Computed values

Q: What does r2SCAN meta-GGA give for CaMn2Bi2 (P-3m1) (remark: not the ground state)?
A: The mean atomic volume is 29.1 A^3/atom.

Task: estimate the SevenNet-0+D3(BJ) (machine-learned potential) result for CdMnSe$_{2}$ (R3m, #160) (remark: not the ground state).
Answer: mean atomic volume 26.8 A^3/atom

Q: What does rVV10 give for C$_{6}$H$_{18}$N$_{8}$O$_{6}$S$_{2}$ (P$\bar{1}$, #2) (biaxially strained by -1.2% in the (001) plane)?
A: The mean atomic volume is 8.9 A^3/atom.
Experimentally, unstrained C6H18N8O6S2 (P-1) has a volume of 9.19 Å³/atom (100 K, diffraction).

Task: estimate the MACE-MPA-0 (machine-learned potential) result for MgGe2O5 (P-1).
Answer: mean atomic volume 10.5 A^3/atom

Task: estimate the DFT (PBEsol) result for Al$_{7}$P$_{4}$Sb$_{3}$ (R3, #146) (biaxially strained by -1% in the (11$\bar{2}$0) plane).
Answer: mean atomic volume 23.5 A^3/atom

Task: estimate the DFT (PBEsol) result for Ge$_{4}$SeTe$_{3}$ (Pm, #6) (at a pressure of 6 GPa).
Answer: mean atomic volume 22.7 A^3/atom

Task: estimate the PET-OMat-S (machine-learned potential) result for GaB2As2Sb (Imm2).
Answer: mean atomic volume 18.2 A^3/atom

Task: estimate the DFT (PBEsol) result for half-Heusler YNiBi (F$\bar{4}$3m, #216) (biaxially strained by +2% in the (001) plane).
Answer: mean atomic volume 22.4 A^3/atom

Q: What does DFT (PBEsol) give for CaNiSi2 (P63/mmc)?
A: The mean atomic volume is 16.8 A^3/atom.

Task: estimate the MS-B86bl result for ZrTi$_{3}$Co$_{2}$Ge$_{2}$ (Pm, #6).
Answer: mean atomic volume 15.5 A^3/atom

Task: estimate the rVV10 result for TiSHCl (R3m, #160).
Answer: mean atomic volume 15.0 A^3/atom

Task: estimate the vdW-DF3-opt1 result for MgRuIn (Amm2, #38).
Answer: mean atomic volume 16.8 A^3/atom

Task: estimate the TPSS result for Cs$_{2}$NaFeF$_{6}$ (Fm$\bar{3}$m, #225).
Answer: mean atomic volume 17.2 A^3/atom
In experiments on it, the volume is 16.68 Å³/atom (diffraction).

Q: What does r2SCAN meta-GGA give for Cu2HgSnTe4 (I-42m) (+1.5% biaxial strain in the (100) plane)?
A: The mean atomic volume is 30.6 A^3/atom.

Task: estimate the DFT (PBEsol) result for Ta7Nb (C2/m).
Answer: mean atomic volume 17.6 A^3/atom

Q: What does DFT-LDA give for PbGeO4 (Cmmm)?
A: The mean atomic volume is 11.4 A^3/atom.

Task: estimate the DFT-LDA result for C$_{24}$H$_{14}$N$_{2}$O$_{2}$Te$_{2}$ (P2$_{1}$/c, #14).
Answer: mean atomic volume 10.1 A^3/atom

Q: What does EAM (force field) give for Fe7Co5PdNi (P4mm) (remark: doubtful: it relaxed to a cell whose proportions differ from the given one's by over 8%)?
A: The mean atomic volume is 11.6 A^3/atom.

Task: estimate the rigid-ion Morse (force field) result for ZrTiO4 (Pmmm) (-1.2% uniaxial strain along [010]).
Answer: mean atomic volume 11.7 A^3/atom

Task: estimate the r2SCAN meta-GGA result for Nb$_{5}$Ir$_{7}$ (Pmm2, #25) (biaxially strained by +1.2% in the (001) plane).
Answer: mean atomic volume 15.8 A^3/atom

Task: estimate the PET-OMat-S (machine-learned potential) result for Ga$_{2}$SSe$_{2}$ (Immm, #71).
Answer: mean atomic volume 21.5 A^3/atom

Q: What does MACE-MPA-0 (machine-learned potential) give for ZrVN2 (P3m1) (+2% biaxial strain in the (0001) plane)?
A: The mean atomic volume is 10.7 A^3/atom.

Q: What does r2SCAN meta-GGA give for Co$_{3}$Pt$_{5}$ (Pmm2, #25)?
A: The mean atomic volume is 13.9 A^3/atom.

Q: What does rVV10 give for tantalum trisulfide (TaS$_{3}$) (Cmcm, #63)?
A: The mean atomic volume is 19.0 A^3/atom.
As measured, TaS3 (P21/m) has a volume of 18.55 Å³/atom (293 K, diffraction).